Calculated properties

BNO₄ (Pbcm), (1 4 0) surface by r2SCAN+rVV10 → specific surface energy 0.1 J/m^2
BaFeAs₂ (Imm2) by DFT-r2SCAN → total magnetic moment per atom 0.0 μB per atom
TeO₂ (R3) by a learned potential, harmonic, on a structure that the potential relaxed and DFT didn't → lowest Γ-point optical phonon frequency from a machine-learned potential (negative if imaginary) -71 cm^-1, MLIP highest zone-center phonon frequency without the non-analytical correction 787 cm^-1, lowest vibrational wavenumber among modes that double the unit cell (machine-learned force field, negative when imaginary) -74 cm^-1, largest imaginary phonon frequency from a machine-learning potential (given as negative, 0 if none) -74 cm^-1, highest phonon frequency from a machine-learned interatomic potential 810 cm^-1 [measured: TeO2 (alpha-TeO2 tetragonal, P41212): highest zone-centre phonon 784 cm⁻¹ (single crystal, polarized Raman)]
B2 HfNi (Pm-3m) by DFT-r2SCAN → formation energy from the elements -0.4 eV atom⁻¹ [measured: HfNi (Cmcm): formation enthalpy -96.6 kJ/mol (298 K, direct synthesis calorimetry)]
NbNiAs (Pnma) by DFT-PBEsol → formation energy from the elements -0.6 eV atom⁻¹
NaCl-type LaP, spin-paired calculation by DFT-r2SCAN → theoretical density 5.04 g cm⁻³, cohesive energy 5.48 eV atom⁻¹ [measured: LaP (Fm-3m): density 5.22 g/cm³, cohesive energy 1050 kJ/mol, or 5.441 eV per atom (heats of formation)]
Co₄Rh₇Zn₂Ga₆Ge (P4/mmm) by DFT-r2SCAN → formation energy from the elements -0.5 eV atom⁻¹
CsSrFe₃O₆ (P2₁) by r2SCAN+U, by a search for non-collinear orders → M_tot (noncollinear) 0.00 μB per formula unit